Simulation summary

Compound	Space group	System	Method	Remark	Result	experimental value
monoclinic PbCrO4	No. 14	-	PBE+U	-	cell length a 6.919 Å; unit cell dimension b 7.649 Å; c-axis length 8.829 Å; interaxial angle β 126.62 degrees	b = 7.41, c = 6.779 Å (monazite-type monoclinic, 300 K, P21/n setting, powder XRD, on the paper's own axes)
α-Ti	P63/mmc	-	optB88-vdW	-	incompressibility 116 GPa	bulk modulus 105.1 GPa (α (hcp))
Ba3Bi2TeO9	P-3c1	-	RPBE	-	enthalpy of formation -1.74 eV atom⁻¹	-
orthorhombic LuNiSi3	No. 65	-	PBE0	-	cell length a 3.875 Å; unit cell dimension b 20.751 Å; c-axis length 3.882 Å	-
farringtonite Mg3(PO4)2	P21/c	-	PET-MAD (a learned potential that was trained on r2SCAN), at its own relaxed structure and not DFT's	-	enthalpy of formation -2.86 eV atom⁻¹	formation enthalpy -3780.7 kJ/mol (298 K)
NaCl-type LaS	-	-	PBE	-	cell volume per atom 25.4 A^3/atom	volume 25.08 Å³/atom (diffraction)
MgCu2-type ScAl2	-	-	PET-OMATPES (a learned potential that was trained on r2SCAN), at its own relaxed structure and not DFT's	-	enthalpy of formation -0.53 eV atom⁻¹	formation enthalpy -141.6 kJ/mol (reaction calorimetry)
orthorhombic Ba2YInTe5	No. 36	-	r²SCAN	-	cell volume per atom 37.4 A^3/atom	volume 35.49 Å³/atom (153 K, diffraction)
cubic Tb3Fe5O12	No. 230	-	r2SCAN+rVV10	4f moments left out	total magnetic moment per atom 0.25 μ_B/atom	saturation moment per atom 0.91 μB (garnet)
211 MAX phase Nb2AlC	-	-	r2SCAN0	-	cell length a 3.089 Å; c-axis length 13.859 Å	a = 3.1, c = 13.8 Å (MAX phase)
tetragonal VMoO5	No. 85	-	vdW-DF2	-	cell volume per atom 14.8 A^3/atom	volume 13.30 Å³/atom (diffraction)
monoclinic BaAl4Se7	No. 7	-	optB86b-vdW	-	enthalpy of formation -1.13 eV atom⁻¹	-
HfAu2	I4/mmm	-	PBE+D3	-	cell volume per atom 18.1 A^3/atom	-
La3CuGeSe7	P63	-	PBE+D3	-	calculated direct band gap 1.19 eV	band gap 2.0 eV (hexagonal, approximate value)
LuCo3	R-3m	-	PBE0	-	cell volume per atom 15.0 A^3/atom	-
Zr3Al	Pm-3m	-	BLYP	-	cell volume per atom 21.8 A^3/atom	volume 21.18 Å³/atom (diffraction)
BeAl6O10	P21/c	-	AM05	-	cell volume per atom 8.8 A^3/atom	-
hexagonal ZnS	-	-	BLYP	-	elastic constant C33 123 GPa; elastic constant C44 27.5 GPa; elastic constant C66 31.7 GPa	C33 140 GPa (single crystal, ultrasonic), C44 28.6 GPa, C66 32.4 GPa
wolframite-type MgMoO4	No. 13	-	PBEsol	of the electrons alone, at long wavelengths	refractive index (RI) 2.21; birefringence Δn 0.278	MgMoO4 (C2/m): refractive index 1.83 (powder, at 589 nm, middle principal value, grain immersion in white light)
alpha-CsCl	Pm-3m	-	HSE06+D3	-	cell length a 4.069 Å	a = 4.11 Å (CsCl type, form stable below 445 C)
cubic CaTiO3	-	-	rVV10	-	cell length a 3.890 Å	a = 3.85 Å (cubic perovskite, pseudocubic)
trigonal Pd3P2S8	No. 164	-	optB86b-vdW	-	cell volume per atom 22.9 A^3/atom	volume 22.54 Å³/atom (diffraction)
L12 Mn3Ir	Pm-3m	-	r2SCAN0	-	total magnetic moment per atom 1.04 μ_B/atom	-
monoclinic Ba3Sr2Ti5O15	No. 12	geometry optimized with r2SCAN	r2SCAN0	-	calculated direct band gap 4.43 eV	Ba0.6Sr0.4TiO3 (alloy, Pm-3m): smallest direct gap 3.55 eV (film, optical transmission)
Ba2V2Te2O11	P21/m	-	r2SCAN+D3	-	calculated band-gap energy 3.53 eV	-
kagome Fe3Sn2	No. 166	-	optB88-vdW	-	enthalpy of formation 0.03 eV atom⁻¹	-
A15 V3Sn	-	-	PET-OMat (a learned potential that was trained on PBE), at its own relaxed structure and not DFT's	-	enthalpy of formation -0.07 eV atom⁻¹	formation enthalpy -66.9 kJ/mol (cubic, 298 K)
Li2O	Fm-3m	-	r²SCAN	-	elastic constant C33 217 GPa; elastic constant C44 61.5 GPa; elastic constant C66 61.5 GPa	C44 67 GPa
bunsenite (NiO)	-	-	HSE06+D3	D3 may have made this false	cell volume per atom 9.0 A^3/atom	volume 9.11 Å³/atom (diffraction)
trigonal Cr2N	No. 162	-	r2SCAN0	-	cell length a 5.015 Å; c-axis length 4.666 Å	a = 4.75, c = 4.43 Å
monoclinic CuCd(SeO3)2	No. 14	geometry optimized with r2SCAN	mBJ	-	calculated band-gap energy 3.34 eV	-
kieserite-type FeSO4·H2O	-	-	revTPSS	-	cell volume per atom 10.5 A^3/atom	volume 10.12 Å³/atom (diffraction)